Simulation summary

monoclinic Al5 Cr2 Cu4 In3 in C2
functional: r2SCAN
remark: doubtful: it includes the strain energy of another functional's geometry
ΔE$_{f}$: 0.02 eV atom⁻¹

cubic Be4 Fe1 Ge1 in F$\bar{4}$3m
functional: optPBE-vdW
ΔE$_{f}$: -0.04 eV atom⁻¹

tetragonal Ag1 Ni1 in P4/mmm
functional: LDA
remark: doubtful: it includes the strain energy of another functional's geometry
ΔE$_{f}$: 0.33 eV atom⁻¹

LiTaO3 in Pnma
functional: MACE-MPA-0+D3(BJ) (machine-learned potential)
ΔE$_{f}$: -2.82 eV atom⁻¹
experimental value: LiTaO3 (rhombohedral, R3c): formation enthalpy -1416 kJ/mol (powder, 298 K, oxide melt solution calorimetry with thermochemical cycle)

orthorhombic As3 Ga5 In1 P3 in Pmm2
functional: SCAN
remark: doubtful: it includes the strain energy of another functional's geometry
ΔE$_{f}$: -0.40 eV atom⁻¹

orthorhombic Au1 Ba2 N1 in Cmcm
functional: PBEsol+D3(BJ)
remark: doubtful: it includes the strain energy of another functional's geometry
ΔE$_{f}$: -0.56 eV atom⁻¹

ZrSnS4 in Imm2
functional: optPBE-vdW
ΔE$_{f}$: -1.12 eV atom⁻¹

rhombohedral Ir1 Mg2 O6 Zn1 in R3
functional: r2SCAN
ΔE$_{f}$: -1.77 eV atom⁻¹

tetragonal Ga1 In5 Se8 in I$\bar{4}$
functional: OFR2
remark: doubtful: it includes the strain energy of another functional's geometry
ΔE$_{f}$: -0.53 eV atom⁻¹

tetragonal Si1 Ta1 Ti1 in P4/nmm
functional: PBEsol
ΔE$_{f}$: -0.55 eV atom⁻¹

monoclinic Bi2 S9 Sb2 Sc2 in Cm
functional: r²SCAN+rVV10
remark: doubtful: it includes the strain energy of another functional's geometry
ΔE$_{f}$: -0.99 eV atom⁻¹

tetragonal K1 Nb2 O6 Sc1 in I$\bar{4}$2m
functional: r2SCAN
ΔE$_{f}$: -2.81 eV atom⁻¹

trigonal S2 Se2 Sn1 W1 in P$\bar{3}$m1
functional: LDA
remark: doubtful: it includes the strain energy of another functional's geometry
ΔE$_{f}$: -0.36 eV atom⁻¹

trigonal Al2 Ca2 Te5 in P$\bar{3}$m1
functional: optB88-vdW
remark: doubtful: it includes the strain energy of another functional's geometry
ΔE$_{f}$: -1.04 eV atom⁻¹

monoclinic Cd2 Pb1 S1 Se2 in Cm
functional: PBEsol
ΔE$_{f}$: -0.47 eV atom⁻¹

rhombohedral Pb2 Si5 Sn7 in R3m
functional: PET-OMAD-S (machine-learned potential)
ΔE$_{f}$: 0.21 eV atom⁻¹

tetragonal Co1 Mo1 Si1 in P4/nmm
functional: PET-OMat-S (machine-learned potential)
ΔE$_{f}$: -0.43 eV atom⁻¹

orthorhombic Be2 Cd3 Se4 Te1 in Imm2
functional: r2SCAN
ΔE$_{f}$: -0.68 eV atom⁻¹

CoCu2Al4 in Cmmm
functional: HSE06
remark: doubtful: it includes the strain energy of another functional's geometry
ΔE$_{f}$: -0.27 eV atom⁻¹

K2Au in P6/mmm
functional: PET-OMAD-S (machine-learned potential)
ΔE$_{f}$: 0.05 eV atom⁻¹

orthorhombic Mn1 Ni5 Pt6 in Immm
functional: PBEsol
ΔE$_{f}$: -0.14 eV atom⁻¹

Zn3Sn2Se5 in I4/mmm
functional: r2SCAN
ΔE$_{f}$: -0.41 eV atom⁻¹

rhombohedral Mg2 S2 Te3 Zn3 in R3m
functional: TM
remark: doubtful: it includes the strain energy of another functional's geometry
ΔE$_{f}$: -0.68 eV atom⁻¹

CaAgTe2 in P4/mmm
functional: TPSS
ΔE$_{f}$: -0.75 eV atom⁻¹

tetragonal Cd3 Se2 Sn1 Te2 in P4mm
functional: PBEsol
ΔE$_{f}$: -0.36 eV atom⁻¹

H-phase Ti$_{2}$AlC
functional: optB88-vdW
ΔE$_{f}$: -0.79 eV atom⁻¹

cubic As4 Zr3 in I$\bar{4}$3d
functional: HSE06
remark: doubtful: it includes the strain energy of another functional's geometry
ΔE$_{f}$: -1.10 eV atom⁻¹

orthorhombic F1 S1 Sc1 in Pmmn
functional: vdW-DF
remark: doubtful: it includes the strain energy of another functional's geometry
ΔE$_{f}$: -3.12 eV atom⁻¹

cubic Ba1 Na1 Nb1 O6 Pb1 in F$\bar{4}$3m
functional: MACE-MPA-0 (machine-learned potential)
ΔE$_{f}$: -2.19 eV atom⁻¹

cubic Co1 Cu1 Ru6 in Pm$\bar{3}$
functional: r2SCAN
ΔE$_{f}$: 0.42 eV atom⁻¹

tetragonal indium monobismuthide (InBi) in P4$_{2}$/mnm
functional: HSE06
ΔE$_{f}$: -0.01 eV atom⁻¹

rhombohedral Ca1 Hf1 La2 O6 in R$\bar{3}$
functional: vdW-DF-cx
ΔE$_{f}$: -3.71 eV atom⁻¹